Simulation summary

With PBEsol, we obtain for Mg$_{2}$Ag$_{2}$CO in R3m, rhombohedral (biaxially strained by +0.8% in the (0001) plane) a near-Fermi-level density of states (DOS, window half-width ≈ 0.2 eV) of 0.309 states/eV per atom, an E$_{strain}$ of 0.727 meV atom⁻¹ and a direction-averaged in-plane stress σ$_{ip}$ (positive for tension) of 0.955 GPa.
With LDA, we obtain for CsRb3I2Br2 in I4/mmm a bulk modulus K of 16 GPa.
Calculations on shandite-type Sn$_{2}$Ni$_{3}$S$_{2}$ (+1% biaxial strain in (10$\bar{1}$0), no Poisson relaxation) with PBEsol yield a near-Fermi-level density of states (DOS, window half-width ≈ 0.2 eV) of 0.523 states/eV per atom, an E$_{strain}$ of 1.982 meV atom⁻¹ and a direction-averaged in-plane stress σ$_{ip}$ (positive for tension) of 2.028 GPa.
Calculations on WCrN$_{2}$ in Imm2, orthorhombic with LAK yield a calculated E$_{gap}$ of 0.0 eV.
With PBEsol, we obtain for YGe2NbO8 in I-4 (+2% uniaxial strain along [100], other dimensions held) an E$_{strain}$ of 4.427 meV atom⁻¹ and a uniaxial stress (tension positive) of 7.206 GPa.
Calculations on Ta$_{2}$CuAgO$_{6}$ in R32, rhombohedral (uniaxial [0001] strain of -0.5%) with PBEsol yield a unit-cell edge length a of 5.324 angstrom, a c-axis lattice parameter of 13.99 angstrom, a density of 9.131 g cm⁻³, a ⟨d$_{NN}$⟩ of 2.025 angstrom, a d$_{min}$(Ag–first shell) of 2.260 angstrom and a first-shell Ag bond distance (max.) of 2.260 angstrom.
Calculations on MnZnSeTe in R$\bar{3}$m, rhombohedral (spins antiparallel between neighbouring (0001) planes) with PBEsol (remark: doubtful) yield an average volume per atom of 21 Å^3/atom.
With BLYP+D3(BJ), we obtain for Sr6CGeO2 in Imm2 an electron effective mass m* of 0.26 m_e.
Calculations on NiFe in R-3m (-2% uniaxial strain along [11-20]) with PBEsol yield an average volume per atom of 11 Å^3/atom. Experiment gives unstrained NiFe (P4/mmm) a volume of 11.49 Å³/atom (diffraction).
With rev-vdW-DF2, we obtain for SnMoS$_{2}$Te$_{2}$ in P$\bar{6}$m2, hexagonal a unit-cell edge length a of 3.582 angstrom, a c-axis lattice parameter of 12.75 angstrom, a density of 6.256 g cm⁻³, a ⟨d$_{NN}$⟩ of 2.687 angstrom, a d$_{min}$(Mo–first shell) of 2.739 angstrom and a first-shell Mo bond distance (max.) of 2.739 angstrom.
Calculations on ScLuSi$_{2}$O$_{7}$ in C2, monoclinic with r2SCAN (remark: doubtful: it includes the strain energy of another functional's geometry) yield a ΔE$_{f}$ of -3.5 eV per atom.
With PBEsol, we obtain for TiSrO$_{3}$ in R3m, rhombohedral (remark: doubtful: the cell is unstable against strain in DFT) a modulus of rigidity (Hill average) of 82.34 GPa, a polycrystalline Young's modulus (Hill) of 211.7 GPa, an elastic stiffness coefficient c$_{11}$ of 311.0 GPa, an elastic stiffness coefficient c$_{12}$ of 108.5 GPa, an elastic stiffness coefficient c$_{13}$ of 87.49 GPa and an elastic stiffness coefficient c$_{33}$ of 292.9 GPa. Experiment gives TiSrO3 (Pm-3m) a Young's modulus of 267 GPa. Experiment gives TiSrO3 (perovskite, Pm-3m) a shear modulus of 117 GPa (isotropic aggregate).
Calculations on orthorhombic CuTe with r2SCAN+D3(BJ) yield an average volume per atom of 22 Å^3/atom. In experiments on it, the volume is 22.45 Å³/atom (diffraction).
With PBEsol, we obtain for Na2Zn2SiSe in P4mm (+3% biaxial strain in the (001) plane) a unit-cell edge length a of 4.285 angstrom, a c-axis lattice parameter of 6.927 angstrom, a density of 3.706 g cm⁻³, a ⟨d$_{NN}$⟩ of 2.695 angstrom, a d$_{min}$(Se–first shell) of 2.788 angstrom and a first-shell Se bond distance (max.) of 3.125 angstrom.
Calculations on ordered Cd$_{0.4}$Hg$_{0.6}$Se$_{0.4}$Te$_{0.6}$ in Imm2, orthorhombic (biaxially strained by +3% in the (001) plane) with PBEsol yield an E$_{strain}$ of 6.606 meV atom⁻¹ and a direction-averaged in-plane stress σ$_{ip}$ (positive for tension) of 1.110 GPa.
Calculations on Ga2AsSb in Pmc21 (+1% uniaxial strain along [100]) with PBE yield a unit-cell edge length a of 4.265 angstrom, a cell length b of 7.279 angstrom, a c-axis lattice parameter of 6.941 angstrom, a density of 5.181 g cm⁻³, a ⟨d$_{NN}$⟩ of 2.548 angstrom and a d$_{min}$(As–first shell) of 2.494 angstrom.